Computed values

With HSE06+D3(BJ), we obtain for the point defect Va(Sr)[0] in Sr2CaF6 (No. 164) (36-atom supercell) a calculated largest energy gap near the Fermi level of 8.688 eV, a calculated ε(lowest unoccupied) − ε(highest occupied) of 0.102 eV, a total spin magnetic moment of the cell of 2 μB and a largest local spin magnetic moment μ_spin of 0.423 μB.
Calculations on the point defect Al(Zn) in Mg2ZnS3 (No. 164) (1 in every 4 substituted) with PBEsol+D3 yield a calculated largest energy gap near the Fermi level of 1.351 eV and a calculated ε(lowest unoccupied) − ε(highest occupied) of 0.000 eV.
With HSE06@PBE, we obtain for SiS2-type beryllium chloride a calculated largest energy gap near the Fermi level of 7.857 eV and a calculated ε(lowest unoccupied) − ε(highest occupied) of 7.857 eV.
Calculations on Te6O11Br2 (No. 63) with HSE06@PBE yield a calculated largest energy gap near the Fermi level of 3.641 eV and a calculated ε(lowest unoccupied) − ε(highest occupied) of 3.641 eV.
With DFT (PBE), we obtain for the point defect S(Pt)[0] in a sheet of platinum disulfide (in-plane strain ε_xx = ε_yy = +2%, 36 atoms per cell) a calculated largest energy gap near the Fermi level of 0.822 eV and a calculated ε(lowest unoccupied) − ε(highest occupied) of 0.822 eV.
With HSE06 hybrid DFT, we obtain for the point defect Cu(Mg) in Be3MgO4 (No. 121) (1 in every 8 substituted) a calculated largest energy gap near the Fermi level of 3.538 eV, a calculated ε(lowest unoccupied) − ε(highest occupied) of 3.350 eV, a total spin magnetic moment of the cell of 1 μB and a largest local spin magnetic moment μ_spin of 0.748 μB.
With DFT (PBEsol), we obtain for the point defect Cd(Al) (next to 4 As) in Ga2Al2SbAs3 (No. 5) (1 in every 12 substituted) a calculated largest energy gap near the Fermi level of 0.308 eV and a calculated ε(lowest unoccupied) − ε(highest occupied) of 0.000 eV.
Calculations on the point defect In(Mo) in WMoSe4 (No. 187) (1 in every 4 substituted) with GFN1-xTB (tight binding) (remark: doubtful: it relaxed to a cell whose proportions differ from the given one's by over 8%) yield a calculated largest energy gap near the Fermi level of 0.503 eV and a calculated ε(lowest unoccupied) − ε(highest occupied) of 0.000 eV. Experimentally, Mo0.5W0.5Se2 (monolayer, P63/mmc) has an optical gap of 1.65 eV (monolayer, 12 K, photoluminescence).
With LAK, we obtain for CdZn3O4 (No. 160) a calculated largest energy gap near the Fermi level of 0.671 eV and a calculated ε(lowest unoccupied) − ε(highest occupied) of 0.671 eV. In experiments on CdZn3O4 (alloy, P63mc), the band gap is 2.46 eV (film, near-band-edge luminescence).
Calculations on In3GaSe2S2 (No. 156) with HSE06@PBE yield a calculated largest energy gap near the Fermi level of 1.349 eV and a calculated ε(lowest unoccupied) − ε(highest occupied) of 1.349 eV.
With DFT (PBE), we obtain for Ga substituting for C in C (I41/amd) (under -1% of biaxial strain in the (001) plane, 1 in 32) a calculated largest energy gap near the Fermi level of 3.023 eV and a calculated ε(lowest unoccupied) − ε(highest occupied) of 0.000 eV. Experimentally, undoped C (phase not stated) has a band gap of 5.4 eV.
With RPBE, we obtain for the point defect Zn(Li) in ilmenite-type lithium metaarsenate (12.5% Zn-doped) a calculated largest energy gap near the Fermi level of 3.455 eV and a calculated ε(lowest unoccupied) − ε(highest occupied) of 0.000 eV.
With DFT (PBEsol), we obtain for Ag substituting for Si (6-fold site) in SnSi3O8 (Immm) (1 in 12) a calculated largest energy gap near the Fermi level of 2.442 eV and a calculated ε(lowest unoccupied) − ε(highest occupied) of 0.205 eV.
With HSE06 hybrid DFT, we obtain for the point defect Va(Zn)[0] (site 1 of 4) in MgZnO2 (No. 8) (32-atom supercell) a calculated largest energy gap near the Fermi level of 2.240 eV, a calculated ε(lowest unoccupied) − ε(highest occupied) of 0.774 eV, a total spin magnetic moment of the cell of 2 μB and a largest local spin magnetic moment μ_spin of 0.543 μB. As measured, Mg0.5Zn0.5O (alloy) has a band gap of 4.5 eV (film, metastable solid solution).
With DFT-LDA, we obtain for a neutral Se-on-Si antisite in SiSe2 (Ibam) (36-atom cell) a calculated largest energy gap near the Fermi level of 1.247 eV and a calculated ε(lowest unoccupied) − ε(highest occupied) of 1.247 eV. In the lab, undoped SiSe2 (phase not stated) shows a band gap of 2.4 eV.
With DFT (PBE), we obtain for the point defect Si(P) in indium phosphide (No. 119) (-1.5% (001) epitaxial strain, dopant fraction 1/16) a calculated largest energy gap near the Fermi level of 0.404 eV and a calculated ε(lowest unoccupied) − ε(highest occupied) of 0.000 eV. Measurements on InP (phase not stated) find a band gap of 1.35 eV (p-type layer).
With MS2, we obtain for Cd3MgS2Se2 (No. 35) a calculated largest energy gap near the Fermi level of 1.623 eV and a calculated ε(lowest unoccupied) − ε(highest occupied) of 1.623 eV.
With DFT (PBEsol), we obtain for Ge7Si3 (No. 8) a calculated largest energy gap near the Fermi level of 0.479 eV and a calculated ε(lowest unoccupied) − ε(highest occupied) of 0.479 eV.
Calculations on HfSSe (P-3m1) with DFT-LDA yield a calculated largest energy gap near the Fermi level of 0.205 eV and a calculated ε(lowest unoccupied) − ε(highest occupied) of 0.205 eV.
With r2SCAN+D3(BJ), we obtain for the point defect Va(Ga)[0] (site 2 of 3) in Ga3AlAsSb3 (No. 160) (-1.5% biaxial epitaxial strain on (0001) (ordered-phase indexing), 32-atom simulation cell) a calculated largest energy gap near the Fermi level of 0.339 eV and a calculated ε(lowest unoccupied) − ε(highest occupied) of 0.000 eV.
With PBE0, we obtain for α-silicon nitride a calculated largest energy gap near the Fermi level of 6.860 eV and a calculated ε(lowest unoccupied) − ε(highest occupied) of 6.860 eV. In experiments on Si3N4 (P31c), the optical gap is 5.6 eV (powder, diffuse reflectance edge).
Calculations on titanium orthosilicate (No. 3) with HSE03 yield a calculated largest energy gap near the Fermi level of 5.515 eV and a calculated ε(lowest unoccupied) − ε(highest occupied) of 5.515 eV.
With SCAN, we obtain for AlBP2 (No. 156) a calculated largest energy gap near the Fermi level of 0.837 eV and a calculated ε(lowest unoccupied) − ε(highest occupied) of 0.837 eV.
Calculations on Bi substituting for Si in 2H-SiC (P63mc) (1 in 18) with DFT (PBE) (remark: doubtful: the moment doesn't fit the electron count, so bands are partly filled on this k-mesh) yield a calculated largest energy gap near the Fermi level of 1.657 eV and a calculated ε(lowest unoccupied) − ε(highest occupied) of 0.000 eV. Measurements on undoped SiC (2H, P63mc) find a band gap of 3.2 eV.